First-principles data

formula, space group, measured, method, volume [Å³ per atom]
CaSnN2, R-3m, -, DFT (r2SCAN), 13.1
HfTa4C5, I4/mmm, -, DFT (r2SCAN), 11.3
K4Hf3Se14, C2/c, -, r2SCAN+rVV10, 28.3
Na2Ta2O5F2, Cm, -, DFT (r2SCAN), 13.1
orthorhombic PtS₂Tl₂, "Cmce, no. 64", -, r2SCAN+rVV10, 23.3
hexagonal OSr, "P6₃/mmc, no. 194", OSr (Fm-3m): volume 14.99 Å³/atom (diffraction), hybrid DFT (HSE06), 20.2
rhombohedral LiLuS₂, "R3̄m, no. 166", -, hybrid DFT (HSE06), 19.5
LuMgInGa, Pmmm, -, DFT (PBEsol), 20.6
orthorhombic Ce₂MnN₃, "Immm, no. 71", volume 13.41 Å³/atom (diffraction), DFT (r2SCAN), 13.7
LaPtGe, I41md, -, DFT (r2SCAN), 23.2
trigonal Ca₃NNa, "P3m1, no. 156", -, DFT (r2SCAN), 29.9
ZnSe2O5, Pbcn, -, DFT (r2SCAN), 13.4
hexagonal NRe₃, "P6̄m2, no. 187", -, DFT (r2SCAN), 12.2
Ba2ZnGaH9, R3, -, DFT (PBE), 13.6
hexagonal Cs₂Mo₃Te₃, "P6̄m2, no. 187", -, r2SCAN+rVV10, 31.8
Mg6SbP2, Immm, -, DFT (r2SCAN), 22.8